Simulation summary

compound & space group & measured & theory & G-modulus [GPa] & Young's modulus of elasticity [GPa] \\
\hline
ordered GeSe0.75S0.25 & No. 2 & - & r2SCAN+rVV10 & 21 & 51 \\
CuGaGeS4 & No. 82 & - & r2SCAN & 34 & 83 \\
ordered CdSn0.5Si0.5As2 & No. 82 & - & r2SCAN & 30 & 76 \\
ScTaC2 & No. 166 & - & r2SCAN & 189 & 450 \\
SrCa2Mg & No. 99 & - & r2SCAN & 10 & 26 \\
ordered BeGe0.5Si0.5N2 & No. 7 & - & r2SCAN+rVV10 & 172 & 410 \\
Ni2Ga3 & No. 164 & - & r2SCAN & 77 & 196 \\
Sc3FeAl3Ge2 & No. 189 & - & r2SCAN & 83 & 197 \\
Sc3PdGa3 & No. 12 & - & r2SCAN & 47 & 121 \\
matlockite-type gadolinium oxide chloride & - & - & r2SCAN & 39 & 102 \\
beryllium selenide (BeSe) & No. 194 & - & r2SCAN+rVV10 & 24 & 67 \\
W6Mo & No. 148 & - & r2SCAN & 157 & 403 \\
CaMoN2 & No. 194 & - & r2SCAN & 162 & 395 \\
MgZr4N5 & No. 87 & - & r2SCAN & 168 & 409 \\
SbAs3Te6 & P21/m & - & r2SCAN+D4 & 9 & 23 \\
ZnGa5O8 & F-43m & - & r2SCAN & 71 & 189 \\
ScSeBr & No. 59 & - & r2SCAN+rVV10 & 21 & 50 \\
ZrNi2Al5 & I4/mmm & - & r2SCAN+rVV10 & 97 & 234 \\
magnesium dititanate (MgTi2O5) & No. 15 & MgTi2O5 (Cmcm): Young's modulus = 241 GPa (polycrystal) & r2SCAN+U & 90 & 230 \\
MgPdAu4 & No. 12 & - & r2SCAN & 33 & 92 \\
HgGa4As4Se & Cm & - & r2SCAN & 38 & 95 \\
BaAg2SnS4 & No. 23 & - & r2SCAN & 16 & 43 \\
beta-strontium carbodiimide & - & - & r2SCAN & 13 & 36 \\
Sc5Si2Te & I4/mcm & - & r2SCAN+rVV10 & 51 & 127 \\